YAlSi (Cmcm) was studied in r2SCAN, where its volume per atom equals 19.6 Å3/atom. When YAlSi (Cmcm) is measured, the volume is 19.57 Å³/atom (diffraction).

Within r2SCAN, PtGeSb (P213) is found to have a volume per atom of 20.7 Å3/atom.

Be31ZnC16 (I-43m) was studied in r2SCAN, where its volume per atom equals 6.9 Å3/atom.

La2FeGaO6 (P21/c) was studied in HSE06, where its volume per atom equals 12.0 Å3/atom.

GaAlSeS2 (P-3m1) was studied in r2SCAN+rVV10, where its volume per atom equals 21.1 Å3/atom.

Within r2SCAN+rVV10, Ti2CBr2 (R-3m) is found to have a volume per atom of 17.2 Å3/atom.

ScRu2Al2 (I4/mmm) was studied in r2SCAN, where its volume per atom equals 14.9 Å3/atom.

Ag12PbHg6Ge5S24 (P1) was studied in r2SCANh, where its volume per atom equals 23.5 Å3/atom.

Within r2SCAN, ZrNiSb (Pnma) is found to have a volume per atom of 17.8 Å3/atom.

Within r2SCAN+U, FeGaCrO4 (Imma) is found to have a volume per atom of 10.6 Å3/atom.

Within r2SCAN+U+rVV10, V2W2O11 (P-1) (no spin) is found to have a volume per atom of 12.8 Å3/atom.

Li2ZnSnTe4 (I-4) was studied in r2SCAN+rVV10, where its volume per atom equals 30.9 Å3/atom.

Bi3Se4 (R-3m) was studied in r2SCAN+rVV10, where its volume per atom equals 29.1 Å3/atom. Experiment gives it a volume of 29.67 Å³/atom (diffraction).

Sc5As2S (Pnma) was studied in r2SCAN, where its volume per atom equals 18.9 Å3/atom.

In2GaAlP4 (I-4) was studied in r2SCAN+rVV10, where its volume per atom equals 22.7 Å3/atom.

Within r2SCAN, Ba2CaTeO6 (Fm-3m) is found to have a volume per atom of 14.9 Å3/atom.

Ba2Sr4C9 (C2/m) was studied in r2SCAN, where its volume per atom equals 18.4 Å3/atom.

Within r2SCAN, Zr5Pb2B8 (P3m1) is found to have a volume per atom of 13.2 Å3/atom.

Within r2SCAN+U, Mo3O8 (P21/m) is found to have a volume per atom of 13.0 Å3/atom.

Within r2SCAN, Ba4Ga3TcO12 (Im-3m) is found to have a volume per atom of 12.8 Å3/atom.

Within r2SCAN, NaSc2SnO2 (P-3m1) is found to have a volume per atom of 15.4 Å3/atom.

wurtzite-derived Zn2PN3 was studied in r2SCANh, where its volume per atom equals 10.4 Å3/atom.

CsSi21As3 (Pm) was studied in r2SCAN, where its volume per atom equals 23.3 Å3/atom.

Al12Si (Im-3) was studied in r2SCAN, where its volume per atom equals 16.6 Å3/atom.